Simulation summary

fluorite-type NiSi₂ by DFT-PBEsol => B0 159 GPa
Hg4SSeTe2 (space group P3m1) by Stillinger-Weber (force field) => B0 49 GPa
Mo (space group Im-3m) by DFT-PBEsol => B0 279 GPa [measured: bulk modulus = 260.7 GPa (ultrasonic interferometry)]
Zn2Ga2O5 (space group P63/mmc) by SevenNet-l3i5 (machine-learned potential) => B0 161 GPa
B3 C3 Mo1 Nb5 (space group P3m1) by PET-MAD-S 1.6 (machine-learned potential) => B0 302 GPa
Nb1 S8 Ta2 W1 (space group P-1) by PET-MAD-S 1.6 (machine-learned potential) => B0 79 GPa
Ni1 Se1 (space group F-43m), using the CuSe cell parameters by DFT-PBEsol => B0 64 GPa
Nb1 V1 W2 (space group P2/m) by SevenNet-l3i5 (machine-learned potential) => B0 248 GPa
TaHfSi2 (space group R-3m) by MACE-MPA-0 (machine-learned potential) => B0 123 GPa
Al1 O6 Sc2 Y1 (space group R3) by MACE-MPA-0 (machine-learned potential) => B0 169 GPa
Hf1 O8 Si2 Sn1 (space group Pmmm) by MACE-MPA-0 (machine-learned potential) => B0 207 GPa
I2 Mn1 (space group C2/m) by rVV10 => B0 22 GPa